First-principles data

DFT-PBE gives NaCoZr2F11 (sodium cobalt zirconium fluoride) in C2/m an a of 9.179 Å, a lattice constant b of 6.804 Å, a c of 7.859 Å, a volumetric mass density of 3.566 g/cm³, an average nearest-neighbor distance ⟨dNN⟩ of 2.058 Å and a conventional unit-cell parameter β of 116.1 deg. Experiment gives NaCoZr2F11 (C2/m) a = 9.037, b = 6.7, c = 7.725 Å (diffraction, on the paper's own axes). DFT-r2SCAN predicts that Ag2BiO3 (silver bismuth oxide) in Pc has an a of 6.043 Å, a lattice constant b of 6.299 Å, a c of 11.34 Å, a volumetric mass density of 8.598 g/cm³, an average nearest-neighbor distance ⟨dNN⟩ of 2.149 Å and a conventional unit-cell parameter β of 122.2 deg. Experimentally, Ag2BiO3 (Pc) has a = 5.955, b = 6.31 Å (diffraction, on the paper's own axes). r²SCAN+D3(BJ) predicts that Sn2S3Se in Cm (at 1.5 GPa) has an a of 24.16 Å, a lattice constant b of 3.681 Å, a c of 6.368 Å, a volumetric mass density of 5.014 g/cm³, an average nearest-neighbor distance ⟨dNN⟩ of 2.583 Å and a shortest center-to-vertex distance in the Se coordination polyhedron of 2.672 Å. DFT-PBE predicts that NaCr4Bi12 intermetallic in Immm has an a of 9.982 Å, a lattice constant b of 9.999 Å and a c of 10.00 Å. rev-vdW-DF2 predicts that β-SnS has an a of 4.086 Å, a lattice constant b of 11.51 Å, a c of 4.100 Å, a volumetric mass density of 5.192 g/cm³ and an average nearest-neighbor distance ⟨dNN⟩ of 2.604 Å. In the lab, SnS (orthorhombic, Pnma) shows a density of 5.08 g/cm³. DFT-r2SCAN predicts that marcasite-type RuP2 (+3% strain applied along the [100] axis) has an a of 5.265 Å, a lattice constant b of 5.865 Å, a c of 2.867 Å, a volumetric mass density of 6.115 g/cm³, an average nearest-neighbor distance ⟨dNN⟩ of 2.297 Å and a shortest center-to-vertex distance in the Ru coordination polyhedron of 2.362 Å. In the lab, RuP2 (Pnnm) shows a = 5.117, b = 5.891, c = 2.871 Å (diffraction, on the paper's own axes). In the lab, unstrained RuP2 (loellingite, Pnnm) shows a density of 6.256 g/cm³ (298 K). DFT-PBEsol gives InGaO3 (indium gallium oxide) in R-3 (ε_biax = -1.6% in the (0001) plane) an a of 5.158 Å, a c of 14.32 Å, a volumetric mass density of 7.021 g/cm³, an average nearest-neighbor distance ⟨dNN⟩ of 1.973 Å, a shortest center-to-vertex distance in the O coordination polyhedron of 1.942 Å and a maximum first-shell O–neighbour separation r_max of 2.269 Å. DFT-PBE gives Hg2SSe in P3m1 an a of 4.336 Å, a c of 7.100 Å, a volumetric mass density of 7.357 g/cm³, an average nearest-neighbor distance ⟨dNN⟩ of 2.630 Å, a shortest center-to-vertex distance in the Se coordination polyhedron of 2.688 Å and a maximum first-shell Se–neighbour separation r_max of 2.720 Å. DFT-PBE predicts that NbSiAs in P4/nmm has an a of 3.509 Å, a c of 7.955 Å, a volumetric mass density of 6.643 g/cm³ and an average nearest-neighbor distance ⟨dNN⟩ of 2.618 Å. In experiments on NbSiAs (P4/nmm), a = 3.491, c = 7.899 Å (diffraction). DFT-PBE predicts that Mn8RuZn7Bi8 in Fm-3m has an a of 12.46 Å. DFT-PBEsol gives HfSiO4 in Fmmm (ε_biax = -1.2% in the (100) plane) an a of 5.642 Å, a lattice constant b of 13.36 Å, a c of 14.78 Å, a volumetric mass density of 3.225 g/cm³, an average nearest-neighbor distance ⟨dNN⟩ of 1.717 Å and a shortest center-to-vertex distance in the Hf coordination polyhedron of 1.899 Å. Measurements on unstrained HfSiO4 (hafnon, zircon type, I41/amd) find a density of 7 g/cm³. DFT-PBEsol gives YSc3AlN5 (yttrium scandium aluminum nitride) in Cm an a of 9.952 Å, a lattice constant b of 4.528 Å, a c of 7.032 Å, a volumetric mass density of 4.699 g/cm³, an average nearest-neighbor distance ⟨dNN⟩ of 2.149 Å and a conventional unit-cell parameter β of 134.3 deg. rev-vdW-DF2 gives Pd2SeS3 in Pc (ε_biax = -0.8% in the (001) plane) an a of 7.316 Å, a lattice constant b of 5.549 Å, a c of 5.699 Å, a volumetric mass density of 5.570 g/cm³, an average nearest-neighbor distance ⟨dNN⟩ of 2.237 Å and a shortest center-to-vertex distance in the S coordination polyhedron of 2.096 Å. DFT-PBE predicts that Hf3Ti6Cr4Ni intermetallic in P63/mmc has an a of 8.322 Å and a c of 7.566 Å. DFT-r2SCAN predicts that GeSi2C2Sn in Cm (+1.5% strain applied along the [010] axis) has an a of 11.43 Å, a lattice constant b of 3.533 Å, a c of 5.007 Å, a volumetric mass density of 4.900 g/cm³, an average nearest-neighbor distance ⟨dNN⟩ of 2.024 Å and a shortest center-to-vertex distance in the Ge coordination polyhedron of 2.306 Å. DFT-PBE gives Ba2SnTiO6 (barium tin titanium oxide) in P4/mmm (ε_biax = +1.5% in the (001) plane) an a of 5.890 Å, a c of 4.084 Å, a volumetric mass density of 6.296 g/cm³, an average nearest-neighbor distance ⟨dNN⟩ of 2.208 Å, a shortest center-to-vertex distance in the Ti coordination polyhedron of 2.024 Å and a maximum first-shell Ti–neighbour separation r_max of 2.042 Å. PBE+D3(BJ) predicts that CdGa2SnO6 (cadmium gallium tin oxide) in P-3m1 has an a of 3.253 Å, a c of 13.59 Å, a volumetric mass density of 6.222 g/cm³, an average nearest-neighbor distance ⟨dNN⟩ of 1.975 Å, a shortest center-to-vertex distance in the Cd coordination polyhedron of 2.285 Å and a maximum first-shell Cd–neighbour separation r_max of 2.285 Å. PBE+U predicts that NaPbV2F9 (sodium lead vanadium fluoride) in C2/c has an a of 7.347 Å, a lattice constant b of 12.77 Å, a c of 7.795 Å and a conventional unit-cell parameter β of 92.10 deg. PBE+U predicts that Ag2InCrF7 (silver indium chromium fluoride) in Imma has an a of 7.611 Å, a lattice constant b of 11.16 Å and a c of 8.104 Å. DFT-PBEsol predicts that hcp Y (under 6 GPa pressure) has an a of 3.439 Å, a c of 5.403 Å, a volumetric mass density of 5.335 g/cm³, an average nearest-neighbor distance ⟨dNN⟩ of 3.353 Å, a shortest center-to-vertex distance in the Y coordination polyhedron of 3.353 Å and a maximum first-shell Y–neighbour separation r_max of 3.439 Å. In the lab, Y (hcp, P63/mmc) at ambient pressure shows a = 3.65, c = 5.741 Å (298 K) and a density of 4.472 g/cm³ (298 K). DFT-PBE gives TiPdSi2 in Pmn21 (-4.5% biaxial strain in the (001) plane) an a of 3.740 Å, a lattice constant b of 5.609 Å, a c of 5.336 Å, a volumetric mass density of 6.245 g/cm³, an average nearest-neighbor distance ⟨dNN⟩ of 2.471 Å and a shortest center-to-vertex distance in the Ti coordination polyhedron of 2.522 Å. DFT-PBE gives Zr2TiSiO8 in Cmmm an a of 6.557 Å, a lattice constant b of 6.649 Å, a c of 6.142 Å, a volumetric mass density of 4.792 g/cm³, an average nearest-neighbor distance ⟨dNN⟩ of 1.903 Å and a shortest center-to-vertex distance in the Si coordination polyhedron of 1.826 Å. DFT-PBE predicts that In2PAs in R3m has an a of 4.294 Å, a c of 21.05 Å, a volumetric mass density of 4.972 g/cm³ and an average nearest-neighbor distance ⟨dNN⟩ of 2.608 Å. DFT-PBE predicts that a sheet of SnBiSbTe4 has an a of 4.414 Å, an average nearest-neighbor distance ⟨dNN⟩ of 3.107 Å and a z_max − z_min of the atomic positions of 11.23 Å. DFT-PBE predicts that NiZnAl2 intermetallic in P21/m (ε_biax = -2% in the (010) plane) has an a of 6.121 Å, a lattice constant b of 3.003 Å, a c of 6.177 Å, a volumetric mass density of 5.221 g/cm³, an average nearest-neighbor distance ⟨dNN⟩ of 2.443 Å and a shortest center-to-vertex distance in the Ni coordination polyhedron of 2.386 Å. DFT-r2SCAN predicts that Ga4B2N3Sb3 in Cm has an a of 18.30 Å, a lattice constant b of 3.025 Å, a c of 7.383 Å, a volumetric mass density of 5.763 g/cm³, an average nearest-neighbor distance ⟨dNN⟩ of 2.009 Å and a conventional unit-cell parameter β of 93.32 deg. PBE+D3(BJ) gives GaS (gallium sulfide) in R-3m an a of 3.601 Å, a c of 23.07 Å, a volumetric mass density of 3.915 g/cm³, an average nearest-neighbor distance ⟨dNN⟩ of 2.344 Å and a minimum nearest-neighbour distance for Ga of 2.344 Å. In the lab, it shows a = 3.605, c = 23.45 Å (3-layer polytype, powder X-ray diffraction). In the lab, GaS (hexagonal, P63/mmc) shows a density of 3.75 g/cm³. DFT (LDA) predicts that GeSi7 in R3m (ε_biax = -1% in the (0001) plane) has an a of 3.807 Å, a c of 37.81 Å, a volumetric mass density of 2.826 g/cm³, an average nearest-neighbor distance ⟨dNN⟩ of 2.337 Å, a shortest center-to-vertex distance in the Ge coordination polyhedron of 2.350 Å and a maximum first-shell Ge–neighbour separation r_max of 2.383 Å. DFT-PBEsol gives Hf2TiO6 (hafnium titanium oxide) in Immm (under 8 GPa pressure) an a of 3.493 Å, a lattice constant b of 4.916 Å, a c of 10.37 Å, a volumetric mass density of 9.344 g/cm³, an average nearest-neighbor distance ⟨dNN⟩ of 2.092 Å and a shortest center-to-vertex distance in the Ti coordination polyhedron of 2.070 Å. DFT (LDA) predicts that YBaCuFeO5 in P4mm (+3% strain applied along the [001] axis) has an a of 3.802 Å, a c of 7.582 Å, a volumetric mass density of 6.448 g/cm³, an average nearest-neighbor distance ⟨dNN⟩ of 2.039 Å, a shortest center-to-vertex distance in the Fe coordination polyhedron of 1.839 Å and a maximum first-shell Fe–neighbour separation r_max of 1.940 Å. Measurements on unstrained YBaCuFeO5 (P4mm) find a = 3.871, c = 7.663 Å (powder XRD). DFT (LDA) predicts that BP in P63mc (under 10 GPa pressure) has an a of 3.109 Å, a c of 5.163 Å, a volumetric mass density of 3.211 g/cm³ and an average nearest-neighbor distance ⟨dNN⟩ of 1.910 Å. Measurements on BP (cubic, F-43m) at ambient pressure find a density of 2.9 g/cm³ (298 K). DFT-PBEsol predicts that beta-NaFeO2-type ZnGeN2 (ε_biax = +4.5% in the (001) plane) has an a of 5.705 Å, a lattice constant b of 6.709 Å, a c of 5.079 Å, a volumetric mass density of 5.673 g/cm³, an average nearest-neighbor distance ⟨dNN⟩ of 1.935 Å and a shortest center-to-vertex distance in the Ge coordination polyhedron of 1.886 Å. Experiment gives ZnGeN2 (Pna21) a = 5.45 Å (powder, neutron diffraction, on the paper's own axes).